Computed values

When Sr3Ga2Se6 (space group I4/mmm) is calculated with HSE06, the computed band gap is 0.00 eV. We ran HSEsol on PdCu3 (space group P6_3/mmc) and found that its density of states within about 0.2 eV of the Fermi level is 0.238 states/eV per atom. We ran HSEsol on Al3B2As5 (space group Imm2) (on the lattice of Ga3B2As5) and found that its computed band gap is 1.25 eV. In the lab, LaTe2 (Fe2As structure, P4/nmm) shows a density of 6.82 g/cm³. When LaTe2 (space group C2/m) is calculated with r2SCAN, the density is 5.832 g/cm³, the mean distance to the nearest neighbour is 3.122 Å, the lattice constant a is 9.143 Å, the lattice constant b is 5.805 Å, the lattice constant c is 8.597 Å and the β of the conventional cell is 100.4 °. We ran rVV10 on Pt2Br5ClI2 (space group Cm) and found that its bulk modulus is 29 GPa. We ran PBEsol on Au2Al2SeS3 (space group P1) and found that its mean electron mass is 0.25 m_e. When Ti2O3 (R-3c) is measured, the formation enthalpy is -1521 kJ/mol (298 K, Kubaschewski thermochemical tables). We ran PBEsol on corundum-type Ti2O3 (space group R-3c) and found that its energy of formation is -3.01 eV/atom. We ran PBEsol on Cd2Si2As3N (space group C2) and found that its energy of formation is -0.15 eV/atom. We ran PBEsol on Zr6Al2GaC3 (space group C2/m) ((001)-plane biaxial strain: -3%) (remark: without LO-TO splitting) and found that its top optical phonon is 631 cm-1. When MgSbO3 (space group R-3) is calculated with PBEsol, the energy of formation is -1.86 eV/atom. We ran PBEsol on CoIn4 (space group Pm-3m) and found that its bulk modulus is 65 GPa. When Mg3Cd2ZnTe6 (space group P-4m2) is calculated with rev-vdW-DF2, the volume is 34.2 Å³/atom. We ran r2SCAN on CaLa2CuAl3Ge2 (space group Amm2) and found that its phonon-limited resistivity at 300 K is 99.3 μΩ cm. We ran SevenNet-0 (machine-learned potential) on Cd2Mg2HgZnS6 (space group Cm) and found that its volume is 24.3 Å³/atom. We ran r²SCAN+D3(BJ)-ATM on TeSe3O (space group P1) ((010)-plane biaxial strain: +2%, cell clamped out of plane) and found that its computed band gap is 1.38 eV. When wurtzite ZnTe ((11-20)-plane biaxial strain: +3%) is calculated with PBEsol+D3(BJ), the energy relative to the unstrained cell is 13.89 meV/atom and the mean in-plane stress, positive in tension is 2.682 GPa. When Ga5P4Sb (space group Imm2) (+1% biaxial strain in the (100) plane) is calculated with r2SCAN, the energy relative to the unstrained cell is 2.409 meV/atom and the mean in-plane stress, positive in tension is 1.741 GPa. We ran r2SCAN on Al5As4Sb (space group I-4m2) and found that its energy of formation is -0.53 eV/atom. We ran AM05 on AlB3SbAs3 (space group Pm) and found that its hole mass (harmonic mean over directions) is 0.279 m_e. We ran MS-PBEl on half-Heusler ScPtSn and found that its density of states within about 0.2 eV of the Fermi level is 0.831 states/eV per atom and its mean Fermi velocity is 3.855 10⁵ m/s. We ran HSE06 on LaAuGa2 (space group R-3m) and found that its energy of formation is -0.72 eV/atom. We ran PET-MAD-S 1.6 (machine-learned potential) on Ga2AsTe (space group R-3m) (remark: without LO-TO splitting) and found that its top optical phonon is 173 cm-1. We ran r²SCAN+rVV10 on CoRu3Pd4Si4 (space group I-42m) (remark: doubtful: the cell and its end members may not have kept one structure) and found that its energy of mixing from CoPdSi and RuPdSi in the P4/nmm structure is -3.405 meV/atom. When beta-cristobalite SiO2 (space group I-42d) ((001)-plane biaxial strain: +1.6%, cell clamped out of plane) is calculated with non-SCC DFTB (tight binding), the energy relative to the unstrained cell is 1.099 meV/atom and the mean in-plane stress, positive in tension is 0.769 GPa.